{"formula": "Ru4AgPt3Al8", "sg": "I4/mmm", "xc": "PET-OMat-S (machine-learned potential)", "remark": "without LO-TO splitting", "highest phonon wavenumber at q = 0 (without LO–TO splitting) [cm⁻¹]": 386}
{"formula": "Ag2ZnI4", "sg": "Aem2", "xc": "PET-MAD-S 1.6 (machine-learned potential)", "Hill-averaged shear modulus G_H [GPa]": 6.29, "VRH Young's modulus [GPa]": 16.71, "VRH Poisson's ratio": 0.329, "longitudinal wave speed c_L in a polycrystal [km s⁻¹]": 2.175, "polycrystalline transverse sound velocity [km s⁻¹]": 1.097, "Debye temperature derived from elastic moduli [K]": 111.1}
{"formula": "HfSc5Ru8In2", "sg": "P2/m", "xc": "HSE06", "theoretical energy gap [eV]": 0.00}
{"formula": "beryllium mercury zinc selenide BeHgZn3Se5", "sg": "C2", "case": "Imm2 configuration, 20% heteroatomic pairs", "xc": "HSE12", "theoretical energy gap [eV]": 2.18}
{"formula": "Hg2BeTe3", "sg": "I4/mmm", "xc": "r²SCAN", "theoretical density [g/cm^3]": 8.522, "nearest-neighbor distance averaged over all atoms [Å]": 2.816, "cell length a [Å]": 4.188, "lattice parameter c [Å]": 17.62, "mean distance between the beryllium site and the 6 closest atoms [Å]": 2.868}
{"formula": "FePt intermetallic", "sg": "R-3m", "xc": "EAM (force field)", "mean atomic volume [Å^3/atom]": 12.6, "expt.": "FePt (P4/mmm): volume = 13.70 Å³/atom (diffraction)"}
{"formula": "ScGaAl2As4", "sg": "C2/m", "xc": "PET-OMat-S (machine-learned potential)", "mean atomic volume [Å^3/atom]": 19.6}
{"formula": "Ta2Cr3C2N3", "sg": "P3m1", "xc": "r²SCAN", "theoretical energy gap [eV]": 0.00}
{"formula": "B19 TiPd", "sg": "Pmma", "xc": "PBEsol", "theoretical energy gap [eV]": 0.00}
{"formula": "Co7Ag", "sg": "Fmm2", "xc": "PBEsol", "distance from silver to the furthest atom in its first coordination sphere [Å]": 2.567}
{"formula": "ordered Mg3Pd4Sb0.5As0.5", "sg": "P2/m", "case": "+1% (001) biaxial strain", "xc": "PET-MAD-S 1.6 (machine-learned potential)", "mean atomic volume [Å^3/atom]": 16.3}
{"formula": "lanthanum tin oxide LaSnO", "sg": "P4/nmm", "xc": "PBEsol", "mean atomic volume [Å^3/atom]": 22.6}
{"formula": "RhSn2 intermetallic", "sg": "I4/mcm", "case": "-1% (110) biaxial strain", "xc": "BLYP", "density of electronic states g(E) within roughly 0.2 eV on either side of the Fermi level [states/eV per atom]": 0.394}
{"formula": "C10H4F2O2Te", "sg": "Pnma", "xc": "HSE06+D3", "theoretical energy gap [eV]": 3.73}
{"formula": "ordered CaNiSi0.75Ge0.25", "sg": "R3", "xc": "HISS", "theoretical energy gap [eV]": 0.00}
{"formula": "Zr2Ta3Cr intermetallic", "sg": "R-3m", "xc": "PET-OMat-S (machine-learned potential)", "elastic modulus C44 [GPa]": 38.66, "VRH Poisson's ratio": 0.362, "longitudinal wave speed c_L in a polycrystal [km s⁻¹]": 4.258, "polycrystalline transverse sound velocity [km s⁻¹]": 1.982, "Debye temperature derived from elastic moduli [K]": 248.6}